## ZrNF (F-43m), +0.5% uniaxial strain along [001]
HSE06@PBE results
calculated band gap: 4.88 eV

## LaScGaN3 (P3m1)
PET-OMat-S (machine-learned potential) results
lowest q = 0 optical phonon frequency ν_opt (minus sign if imaginary): 48.68 cm^-1

## Ca2ScNbO6 (P4/mmm, #123)
HSE06 results
calculated direct gap Eg,dir: 2.660 eV

## ordered Sc2Se1.5Te1.5 (C2/m, #12)
rev-vdW-DF2 results
formation enthalpy: -1.42 eV per atom

## stannite Cu2ZnSnS4, biaxially strained by +1.6% in the (100) plane
RPBE results
volume: 22.0 A^3/atom
measured: unstrained Cu2ZnSnS4 (I-4): volume 20.02 Å³/atom (293 K, diffraction)

## Cr3Si-type V3Ge
r²SCAN results
lowest q = 0 optical phonon frequency ν_opt (minus sign if imaginary): 144.6 cm^-1

## Hf3Fe6Sn2C (P-3m1)
LAK results
formation enthalpy: 0.68 eV per atom

## YLuO3 (P3m1), P3m1 order with 33% unlike pairs
HSEsol results
calculated band gap: 5.46 eV

## NbMoRuCo (Pmmm)
PBEsol results
electronic density of states near the Fermi level (within about 0.2 eV): 1.096 states/eV per atom
average Fermi velocity: 4.315 10⁵ m/s

## LiBiO3 (R-3, #148)
PBE results
crystal density: 6.718 g/cm^3
nearest-neighbor distance averaged over all atoms: 2.116 Å
lattice parameter a: 5.531 Å
c-axis lattice parameter: 14.77 Å
average of the 3 shortest interatomic distances from the Bi site: 2.120 Å

## In2GaAl3P6 (Cm, #8), +2% [010] uniaxial strain, lateral dimensions fixed
HSE06@PBE results
calculated direct gap Eg,dir: 2.236 eV

## ordered Sn0.5Ge0.5O2 (Cmmm, #65), +1.5% [100] uniaxial strain, lateral dimensions fixed
rigid-ion Morse (force field) results
energy difference ΔE with respect to the unstrained lattice: 3.419 meV/atom
axial stress under uniaxial loading (tensile positive): 6.725 GPa

## HfTa2NbC4 (Cmmm, #65), uniaxial strain ε = +3% along [100]
PBE results
electronic density of states near the Fermi level (within about 0.2 eV): 0.303 states/eV per atom
energy difference ΔE with respect to the unstrained lattice: 14.01 meV/atom
axial stress under uniaxial loading (tensile positive): 12.92 GPa

## ordered Cd0.5Zn0.5S0.5Se0.5 (Pmm2, #25)
PBEsol results
formation enthalpy: -0.66 eV per atom

## Co7Ni (Pmm2, #25), +1.5% biaxial strain parallel to (001), zero out-of-plane strain
WC results
calculated band gap: 0.00 eV

## ordered NiSe0.5Te0.5, ultrathin sheet, -1.2% uniaxial strain along the shortest lattice vector
rSCAN results
electronic density of states near the Fermi level (within about 0.2 eV): 0.855 states/eV per atom

## Sn4SSe3 (Pm)
rev-vdW-DF2 results
calculated band gap: 0.63 eV
measured: Sn4SSe3 (alloy, Pnma): band gap 0.94 eV (300 K)

## ordered Hg0.25Cd0.75S0.75Te0.25 (Cm, #8), fixed HgZn3S3Te cell
PBEsol results
remark: doubtful: a control may not isolate what it is meant to, or may not be quite as described
nearest-neighbor distance averaged over all atoms: 2.461 Å
average of the 4 shortest interatomic distances from the Cd site: 2.524 Å

## CdSnS2 (P4mm, #99), P = 2 GPa
rev-vdW-DF2 results
lattice parameter a: 4.960 Å
c-axis lattice parameter: 3.646 Å
crystal density: 5.467 g/cm^3
nearest-neighbor distance averaged over all atoms: 2.645 Å
shortest Cd–neighbor distance in the first coordination shell: 2.597 Å
distance from cadmium to the furthest atom in its first coordination sphere: 2.597 Å

## thortveitite (Sc2Si2O7), biaxially strained by +2% in the (001) plane
PET-OMat-S+D3(BJ) (machine-learned potential) results
volume: 11.8 A^3/atom
measured: unstrained Sc2Si2O7 (C2/m): volume 11.47 Å³/atom (diffraction)

## ordered GaTe0.75Se0.25 (P3m1, #156), +3% [0001] uniaxial strain, lateral dimensions fixed
r2SCAN+D3(BJ) results
nearest-neighbor distance averaged over all atoms: 2.527 Å
shortest Se–neighbor distance in the first coordination shell: 2.538 Å
distance from selenium to the furthest atom in its first coordination sphere: 2.538 Å

## LiNi2Si3 (I41/amd, #141)
PBE results
calculated k-mesh bandgap (can be wider than the actual bandgap, values under 0.1 eV given as 0): 0.00 eV

## ScHfNi4 (F-43m)
PET-OMat-S (machine-learned potential) results
B0: 159 GPa

## galena (PbS) (Fm-3m, #225), [001]–[110] shear strain: +1.2%
PBE results
remark: without LO-TO splitting
top zone-centre optical mode: 48 cm^-1
measured: unstrained PbS (Fm-3m): highest zone-centre phonon 65.04 cm⁻¹ (300 K, zone-centre TO phonon)

## BAl2N3 (P3m1, #156), P = 3 GPa
WC results
calculated band gap: 2.99 eV

## WTi3Si4 (Pmm2, #25), P = 4 GPa
PBEsol results
electronic density of states near the Fermi level (within about 0.2 eV): 0.478 states/eV per atom

## Sc2InN3 (C2/m, #12), +1.6% biaxial strain parallel to (001), zero out-of-plane strain
LDA results
energy difference ΔE with respect to the unstrained lattice: 8.403 meV/atom
half-trace of the in-plane stress tensor (compression negative): 7.759 GPa

## ordered HfSe1.5Te0.5 (Cm, #8), ordered P3m1 structure
rSCAN results
remark: doubtful: it includes the strain energy of another functional's geometry
relative energy E_rel (reference: P21/m ordering): -0.192 meV/atom

## SnZrSi2O8 (I-4m2, #119)
mBJ results
reciprocal of the direction-averaged inverse hole effective mass: 2.801 m₀

## ordered InP0.5Sb0.5 (R3m, #160), [1-100]–[11-20] shear strain: +4.5%
PET-MAD-S 1.6+D3(BJ) (machine-learned potential) results
energy difference ΔE with respect to the unstrained lattice: 4.919 meV/atom
shear stress τ: 1.177 GPa

## ScYN2 (P2/m)
PET-OMAD-S (machine-learned potential) results
GH: 136.5 GPa
E_VRH: 325.9 GPa
Poisson's ratio (Voigt–Reuss–Hill average): 0.194
isotropic aggregate VP: 8.252 km s⁻¹
aggregate shear-wave velocity VS: 5.085 km s⁻¹
θD from the mean sound velocity: 715.3 K

## GeAs2S2Te2 (Cm, #8)
PBEsol results
volume: 25.3 A^3/atom